Simulation summary

According to DFT (r2SCAN), CaPt4Ga2 (I4/mmm) has a net spin moment of 0.00 μB/atom. At the DFT (r2SCAN) level, Heusler Fe2TiGa shows a density of 7.19 g cm⁻³, a signed distance to the hull of all other phases (positive above) of 103 meV atom⁻¹, a cohesive energy Ec of 4.40 eV per atom and a D(EF) of 1.41 per eV per atom. At the r2SCAN+U level, SrNi2(PO4)2 (P-1, #2) shows a bulk modulus of 90 GPa. At the DFT (r2SCAN) level, Zr12Cu12O4S (R3m) (no spin) shows an E_form of -0.96 eV per atom. According to DFT (r2SCAN), FeIrO4 (I41md) has a shear modulus of 86 GPa and a Young's modulus of elasticity of 229 GPa. At the r2SCAN+rVV10 level, a (041)-oriented surface of thorium digermanide (Cmmm, #65) shows a work function Φ of 3.69 eV. At the hybrid DFT (HSE06) level, Y5CuTe4 (I4/m) shows a calculated band gap Eg of 0.00 eV. According to r2SCAN+rVV10, ZnInAlS4 (I-4) has an E_form of -1.01 eV per atom. At the DFT (r2SCAN) level, NbTe3 (Cmcm, #63) shows an E_form of -0.41 eV per atom. At the DFT (r2SCAN) level, CaFeSi (Pm) (no spin) shows a density of 3.71 g cm⁻³, a cohesive energy Ec of 4.01 eV per atom and a D(EF) of 0.568 per eV per atom. At the DFT (r2SCAN) level, Ba3Ga3N5 (C2/c, #15) shows a density of 5.99 g cm⁻³, a signed distance to the hull of all other phases (positive above) of 8 meV atom⁻¹ and a cohesive energy Ec of 4.21 eV per atom. Measurements on it find a density of 6.004 g/cm³ (monoclinic, calculated from X-ray cell). According to r2SCAN (on a learned potential's structures, which DFT didn't relax again where its forces were small, with any size correction from that potential's own relaxations), Sr3Ga2O6 (P21/c) (ion: O, by: vacancy, directions: 1) has an Em(V_O) along the lowest-barrier path of 0.09 eV. At the DFT (LDA) level, Ni3Cu7 (C2/m, #12) shows a spin-fluctuation repulsion parameter μₛ of 0.13. According to DFT (r2SCAN), YHf3N4 (Pm-3m, #221) has a net spin moment of 0.00 μB/atom. At the r2SCAN+rVV10 level, NiSnS (P2_13, #198) shows a cell volume per atom of 16.8 Å³/atom. At the r2SCAN+rVV10 level, HfNi3 (R-3m, #166) shows a net spin moment of 0.00 μB/atom. At the DFT (PBEsol) level, Ruddlesden-Popper Ba2ZrO4 shows a net spin moment of 0.00 μB/atom. According to the study of adsorption in BEEF-vdW (on RPBE's structures), the (311) surface of TaRuB (Pmma) has a BEEF-vdW ensemble spread of the H* binding energy of 0.07 eV. At the DFT (r2SCAN) level, xenotime-type dysprosium arsenate shows a self-trapped hole (STH) level above Ev of 1.75 eV and a self-trapped hole (STH) binding energy of 0.545 eV. At the DFT (r2SCAN) level, Pd30In2Bi8O (P4/mmm, #123) (NM calculation) shows an E_form of -0.27 eV per atom. According to hybrid DFT (HSE06), Na2GeTeO6 (R3, #146) has a net spin moment of 0.00 μB/atom. At the r2SCAN+rVV10 level, interstitial Al in AgIn3P2Te2 (P-4m2) (remark: with one In atom pushed out of its site, may include the filling of a band, with the framework broken) shows a binding energy of a single interstitial Al atom of -1.44 eV. According to DFT (r2SCAN), Mn2CuAl3 (Cmmm, #65) has a density of 5.22 g cm⁻³, a signed distance to the hull of all other phases (positive above) of 9 meV atom⁻¹, a cohesive energy Ec of 3.81 eV per atom and a D(EF) of 0.30 per eV per atom. According to r2SCAN+rVV10, a (103)-oriented surface of Sc3SbTe2 (Immm, #71) has a work function Φ of 3.50 eV. At the r2SCAN+rVV10 level, the (40-1) surface of Co2PtNb4Se12 (C2/m) (no spin) shows a work function Φ of 5.29 eV. According to r2SCAN+rVV10, silica (C2/m, #12) has a cell volume per atom of 18.7 Å³/atom. Experimentally, it has a volume of 20.74 Å³/atom (diffraction). According to r2SCANh, KAg16Cu7P8S32 (I-4) has a calculated band gap Eg of 2.15 eV. At the hybrid DFT (HSE06) level, lithium borocarbide (P6_3/mmc, #194) shows a calculated smallest direct band-gap energy Eg,dir of 1.95 eV. At the DFT (r2SCAN) level, Cd2ZnSe3 (Imm2, #44) shows a cell volume per atom of 26.6 Å³/atom. At the r2SCAN+U level, a neutral Fe vacancy in Sr2FeWO6 (P21/c) (Fe-rich) shows a formation energy E_f of 1.67 eV. At the r2SCANh level, LaCoN3 (C2/m, #12) shows a calculated smallest direct band-gap energy Eg,dir of 1.57 eV, a calculated band gap in the presence of spin-orbit coupling of 1.43 eV, a density of 5.09 g cm⁻³ and a signed distance to the hull of all other phases (positive above) of 100 meV atom⁻¹. According to DFT (r2SCAN), the (001) surface of CsGdSiS4 (P212121) has a surface formation energy of 0.16 J/m^2.